{"formula": "GaIn3N4", "sg": "P-43m", "xc": "GGA-PBE", "bulk modulus B [GPa]": 131}
{"formula": "Cd2HgS2Se", "sg": "P3m1", "xc": "GGA-PBE", "bulk modulus B [GPa]": 49}
{"formula": "PtNiCu2", "sg": "C2/m", "xc": "PET-OMat-S (machine-learned potential)", "bulk modulus B [GPa]": 183}
{"formula": "InP", "xc": "SevenNet-0 (machine-learned potential)", "bulk modulus B [GPa]": 58, "measured": "bulk modulus = 71 GPa (from measured elastic constants)"}
{"formula": "In5Sb2As3", "sg": "C2", "xc": "PET-OMat-S+D3(BJ) (machine-learned potential)", "bulk modulus B [GPa]": 49}
{"formula": "ZnMg3O4", "sg": "C2/m", "xc": "rigid-ion Morse (force field)", "bulk modulus B [GPa]": 173}
{"formula": "PtMnSb", "sg": "F-43m", "xc": "r²SCAN", "bulk modulus B [GPa]": 119}
{"formula": "ZnMg3Se4", "sg": "P3m1", "xc": "DFT-LDA", "bulk modulus B [GPa]": 55}
{"formula": "matlockite PbFCl", "xc": "SevenNet-l3i5 (machine-learned potential)", "bulk modulus B [GPa]": 40}
{"formula": "wurtzite InSb", "xc": "PET-MAD-S 1.6 (machine-learned potential)", "bulk modulus B [GPa]": 44, "measured": "InSb (zincblende, F-43m): bulk modulus = 47 GPa"}
{"formula": "CaRbCl3", "sg": "Pm-3m", "xc": "MACE-MPA-0 (machine-learned potential)", "bulk modulus B [GPa]": 24}
{"formula": "RuCo3SiGe", "sg": "Pm", "xc": "SevenNet-0 (machine-learned potential)", "bulk modulus B [GPa]": 187}
{"formula": "Sn2PtSc", "sg": "P4/mmm", "xc": "MACE-MPA-0 (machine-learned potential)", "bulk modulus B [GPa]": 90}
{"formula": "GaP", "xc": "GFN1-xTB (tight binding)", "bulk modulus B [GPa]": 69, "measured": "bulk modulus = 89 GPa (cubic)"}
{"formula": "VTiSiGe", "sg": "Pmm2", "xc": "SevenNet-l3i5 (machine-learned potential)", "remark": "doubtful: it relaxed to a cell whose proportions differ from the given one's by over 8%", "bulk modulus B [GPa]": 153}
{"formula": "B20 RuGe", "sg": "P213", "xc": "GGA-PBEsol", "bulk modulus B [GPa]": 198}
{"formula": "MoW2Nb", "sg": "C2/m", "case": "67% unlike-species pairs, C2/m ordering", "xc": "PET-OMAD-S (machine-learned potential)", "bulk modulus B [GPa]": 251}
{"formula": "YPtSb", "sg": "F-43m", "xc": "SevenNet-l3i5 (machine-learned potential)", "bulk modulus B [GPa]": 100}
{"formula": "Ba2SbF", "sg": "P4/mmm", "xc": "SevenNet-0 (machine-learned potential)", "bulk modulus B [GPa]": 30}
{"formula": "BP", "sg": "F-43m", "case": "lattice fixed to that of BAs", "xc": "GGA-PBE", "bulk modulus B [GPa]": 75, "measured": "unstrained BP (zinc blende, F-43m): bulk modulus = 173 GPa (elastic measurements)"}
{"formula": "Hf3Sc2C4O", "sg": "R3m", "xc": "MACE-MPA-0 (machine-learned potential)", "bulk modulus B [GPa]": 205}
{"formula": "Al6NbTa", "sg": "Cmmm", "xc": "MACE-MPA-0 (machine-learned potential)", "bulk modulus B [GPa]": 161}
{"formula": "NaInO", "sg": "P4/mmm", "xc": "GGA-PBE", "bulk modulus B [GPa]": 44}
{"formula": "ScRbPBr", "sg": "R3m", "xc": "GGA-PBE", "bulk modulus B [GPa]": 33}